DFT results

CsZn2GaSe4 (space group I222) by r²SCAN → ρ 4.312 g/cm3, mean nearest-neighbour distance 2.469 Å, lattice parameter along the a axis 6.396 Å, b-axis length 8.469 Å, lattice parameter c 9.231 Å, mean Zn-site bond distance (CN = 2) 2.281 Å
BiScO3 (space group R3c) by GGA-PBEsol → cell volume per atom 13.5 Å³ per atom [experiment: BiScO3 (C2): volume 13.73 Å³/atom (diffraction)]